Computed values

When monoclinic Cd₄ZnSeS₄ [No. 8] is calculated with PW91, the E_f is -0.68 eV/atom.
When a sheet of AlTaTe4 [P2/m] (1 layer) is calculated with PET-OMAD-S (machine-learned potential) (remark: doubtful: it includes the strain energy of another functional's geometry), the E_f is -0.25 eV/atom.
We ran RPBE on In2SeS [Pmn21] (remark: doubtful: it includes the strain energy of another functional's geometry) and found that its E_f is -0.41 eV/atom.
We ran PBE+D3(BJ) on monoclinic SbNbSe₄ [No. 10] and found that its E_f is -0.49 eV/atom.
We ran PBEsol on trigonal In₂GaAs₃ [No. 156] and found that its E_f is -0.22 eV/atom.
When trigonal AgSbSeTe [No. 156] is calculated with PBE, the E_f is -0.11 eV/atom.
When Ti3W3Ir2 [Pmm2] is calculated with r2SCAN, the E_f is -0.45 eV/atom.
We ran PBE on monoclinic HfTiO₄ [No. 13] (remark: doubtful: it includes the strain energy of another functional's geometry) and found that its E_f is -3.29 eV/atom. Experimentally, HfTiO4 (orthorhombic alpha-PbO2 type, disordered, Pbcn) has a formation enthalpy of -2034 kJ/mol (powder, 298 K, oxide-melt solution calorimetry with tabulated oxide enthalpies).
When trigonal SiGe [No. 156] is calculated with PBE, the E_f is 0.03 eV/atom.
When CsCl-type NiAl is calculated with LDA, the E_f is -0.72 eV/atom. As measured, it has a formation enthalpy of -118.5 kJ/mol (298 K).
When orthorhombic Hg₈SeSTe₆ [No. 38] is calculated with PBE (remark: doubtful: it includes the strain energy of another functional's geometry), the E_f is -0.12 eV/atom.
We ran r2SCAN on wurtzite ZnS [P63mc] and found that its E_f is -1.00 eV/atom. Experimentally, ZnS (phase not stated) has a formation enthalpy of -202.9 kJ/mol (298 K).
We ran PBEsol on rhombohedral MgZnO₂ [No. 166] and found that its E_f is -2.08 eV/atom.
We ran PBEsol on orthorhombic Ti₂MoCo₂Si₃ [No. 63] (remark: doubtful: it includes the strain energy of another functional's geometry) and found that its E_f is -0.76 eV/atom.
When K4ZnP2 [R-3m] is calculated with r2SCAN, the E_f is -0.52 eV/atom.
When monoclinic In₂GaAlAs₂N₂ [No. 6] is calculated with MACE-MPA-0 (machine-learned potential), the E_f is -0.23 eV/atom.